- RbBSe₃ (space group #14), (010) facet, 18.4 Å film: PBE ionization potential 3.8 eV
- Ta2C, (10-10) film, about 8 Å thick: PBEsol vacuum work function 3.8 eV
- W₃S₄Se₂ (space group #8), two-dimensional structure, 2 layers: PBE+D3(BJ) computed Eg 1.1 eV
- TiPt3SSe7 (space group Pm), Te substituting for Se (site 2 of 7), 1 in 14: SevenNet-l3i5 (machine-learned potential) (remark: doubtful: it includes the strain energy of another functional's geometry) substitution energy 0.1 eV
- Sc3In2N5 (space group C2/m): LDA electron band mass 0.47 m_0
- InAlSb2 (space group R3m), (11-20) surface, 11.4 Å film: r²SCAN+rVV10 electron affinity (EA) 4.1 eV
- 2H-WTe2 (space group P63/mmc), sheet, 1 layer: PBE0@PBE electron affinity (EA) 2.9 eV
- Al₂PAs (space group #166), neutral vacancy on the Al sublattice, 52-atom cell: PBE average DOS within approximately ±0.4 eV of the Fermi level 0.360 states/eV per atom
- LaPd₂Sb₂ (space group #129), neutral vacancy on the Sb sublattice (4-fold site), 30-atom cell, from the pure elements: r2SCAN (remark: doubtful: it includes the strain energy of another functional's geometry) defect formation enthalpy ΔHf 0.8 eV
- HfTiS4 (space group Pc), P substituting for S (site 4 of 4), 1 in 16: optB88-vdW (remark: doubtful: it includes the strain energy of another functional's geometry) substitution energy 2.2 eV
- CSi₃ (space group #156): r2SCAN average DOS within approximately ±0.2 eV of the Fermi level 0.148 states/eV per atom
- GeSb2S2Te2 (space group R3m): LDA (remark: doubtful: the gap is so narrow that the bands may be inverted) hole eff. mass (directional harmonic avg.) 0.349 m_0
- Y₂PtPdBi₂ (space group #160), (112̄0) facet, 9.4 Å film: PBEsol electron affinity (EA) 3.6 eV
- NbAs (space group #109), (100) facet, 5.2 Å film: PBE (remark: doubtful: it includes the strain energy of another functional's geometry) surface energy per unit area 2.3 J/m²
- monoclinic HfO₂ (space group #14), (001) facet, 5.2 Å film: LAK electron affinity (EA) 2.8 eV [observed: HfO2 (phase not stated): electron affinity = 2.7 eV]
- TeSO₆ (space group #148): PBEsol lattice constant a 4.646 Å, lattice parameter c 12.22 Å
- chalcopyrite CuInSe₂ (space group #122): MACE-MPA-0 (machine-learned potential) cell volume per atom 25 Å^3/atom [observed: volume = 24.29 Å³/atom (diffraction)]
- ZnPb₂SnO₅ (space group #156), N dopant on an O site (site 2 of 5), 1 in 20: LDA (remark: doubtful: the moment doesn't fit the electron count, so bands are partly filled on this k-mesh) net magnetic moment of the simulation cell (spin only) 0.556 μ_B, highest spin moment of any atom 0.086 μ_B
- In₄GaP₅ (space group #160), (112̄0) facet, 8.2 Å film: HSE06+D3(BJ)-ATM electron affinity (EA) 3.7 eV
- CdZnSSe (space group #156), (112̄0) facet, 4.1 Å film: PBE0@PBE computed smallest direct gap 4.172 eV [observed: Cd0.5Zn0.5S0.5Se0.5 (wurtzite, P63mc): band gap = 2.45 eV (film, 300 K, optical transmission)]
- TaMoS₄ (space group #12), two-dimensional structure, 1 layer: PBE vacuum work function 6.0 eV
- LiNi₂Sn (space group #225), (110) facet, 8.5 Å film: PBE vacuum work function 4.2 eV
- rhombohedral CsGeCl₃ (space group #160), (112̄0) facet, 3.9 Å film: SevenNet-l3i5+D3(BJ) (machine-learned potential) surface energy per unit area 0.2 J/m²
- Cu₄Zn (space group #87): PET-OMat-S (machine-learned potential) cell volume per atom 12 Å^3/atom
- MgPbS2 (space group Pmmn), (010) surface, 11.4 Å film: HSE06@PBE ionization potential 5.0 eV
- wurtzite InSb, (112̄0) facet, 6.8 Å film: LDA ionization potential 5.1 eV [observed: InSb (F-43m): ionisation energy = 4.8 eV (photoemission threshold)]
- CuAl₃ (space group #123), (110) facet, 7.9 Å film: PBEsol mean nearest-neighbour distance 2.593 Å, film thickness measured between the outermost atomic centers 6.159 Å, shortest interatomic distance 2.475 Å
- Ti2GeSi3 (space group C2): PBE shortest interatomic distance 2.558 Å
- InGaSbAs (space group #160), (112̄0) facet, 8.6 Å film: vdW-DF2 (remark: doubtful: it includes the strain energy of another functional's geometry) surface energy per unit area 0.4 J/m²
- layered α-LiAlO₂, neutral interstitial F atom, 28-atom cell, from the pure elements: LDA defect formation enthalpy ΔHf 2.2 eV
- KS (space group #189): SevenNet-l3i5 (machine-learned potential) E_form -1.0 eV/atom [observed: formation enthalpy = -432.2 kJ/mol for K2S2 (298 K)]
- willemite-II Si3N4 (space group I-43d): B3LYP computed Eg 6.1 eV [observed: Si3N4 (amorphous): band gap = 5.0 eV (stoichiometric)]